Simulation summary

FeCdIn₅ [Ama2, no. 40] was studied in DFT (r2SCAN), where its density equals 7.669 g/cm3, its avg. NN distance rNN equals 2.828 Å, its unit-cell edge length a equals 9.692 Å, its lattice parameter b equals 7.571 Å, its lattice parameter c equals 8.762 Å and its average In-site bond length (11 nearest neighbors) equals 3.193 Å.

Ni₅CuIn₉ [P31m, no. 157] was studied in DFT (r2SCAN), where its density equals 8.654 g/cm3, its avg. NN distance rNN equals 2.635 Å, its unit-cell edge length a equals 7.610 Å, its lattice parameter c equals 5.319 Å and its average Cu-site bond length (11 nearest neighbors) equals 2.778 Å.

MnWCr₁₀ [P-1, no. 2] was studied in DFT (r2SCAN), where its density equals 8.982 g/cm3, its avg. NN distance rNN equals 2.433 Å, its unit-cell edge length a equals 4.741 Å, its lattice parameter b equals 5.716 Å, its lattice parameter c equals 6.233 Å and its average Mn-site bond length (14 nearest neighbors) equals 2.638 Å.

TaPt₆Sb [P4/mmm, no. 123] was studied in DFT (PBEsol), where its density equals 19.11 g/cm3, its avg. NN distance rNN equals 2.761 Å, its unit-cell edge length a equals 3.971 Å, its lattice parameter c equals 8.121 Å and its average Pt-site bond length (12 nearest neighbors) equals 2.830 Å.

Within DFT (r2SCAN), TiGeO₄ [C2/m, no. 12] (C2/m ordered phase, 75% dissimilar pairs) is found to have a density of 4.642 g/cm3, an avg. NN distance rNN of 1.890 Å, a unit-cell edge length a of 10.25 Å, a lattice parameter b of 3.710 Å, a lattice parameter c of 7.445 Å and a lattice parameter β (conventional cell) of 111.2 degrees.

Within DFT (r2SCAN), HfZr₅Se₆ [P-62m, no. 189] is found to have a density of 6.783 g/cm3, an avg. NN distance rNN of 2.619 Å, a unit-cell edge length a of 6.663 Å, a lattice parameter c of 7.057 Å and an average Se-site bond length (5 nearest neighbors) of 2.689 Å.

ZrVCu₂Ga₄ [P4mm, no. 99] was studied in DFT (PBEsol), where its density equals 7.646 g/cm3, its avg. NN distance rNN equals 2.590 Å, its unit-cell edge length a equals 3.784 Å, its lattice parameter c equals 8.312 Å and its mean radius of the first coordination shell around the gallium site equals 2.717 Å.

Pb₃Sn₂CdTe₆ [C2/m, no. 12] was studied in DFT (r2SCAN), where its density equals 7.312 g/cm3, its avg. NN distance rNN equals 3.149 Å, its unit-cell edge length a equals 19.75 Å, its lattice parameter b equals 4.534 Å, its lattice parameter c equals 9.070 Å and its lattice parameter β (conventional cell) equals 103.8 degrees.

NaCdI₃ [R-3, no. 148] was studied in DFT (PBEsol), where its density equals 4.812 g/cm3, its avg. NN distance rNN equals 2.993 Å, its unit-cell edge length a equals 7.617 Å, its lattice parameter c equals 21.27 Å and its average I-site bond length (4 nearest neighbors) equals 3.082 Å.

MoPt₅ [P4/mmm, no. 123] was studied in DFT (PBEsol), where its density equals 19.77 g/cm3, its avg. NN distance rNN equals 2.732 Å, its unit-cell edge length a equals 2.739 Å, its lattice parameter c equals 12.00 Å and its average Mo-site bond length (12 nearest neighbors) equals 2.730 Å.

NaGaTe2 [I4/mcm] was studied in DFT (PBEsol), where its density equals 5.222 g/cm3, its avg. NN distance rNN equals 2.831 Å, its unit-cell edge length a equals 8.096 Å, its lattice parameter c equals 6.752 Å and its average Na-site bond length (10 nearest neighbors) equals 3.413 Å. Experimentally, it has a = 8.22 Å.

Within DFT (PBEsol), Bi₆In₂N [Fm-3m, no. 225] is found to have a density of 10.47 g/cm3, an avg. NN distance rNN of 2.715 Å, a unit-cell edge length a of 9.831 Å and a mean radius of the first coordination shell around the bismuth site of 2.498 Å.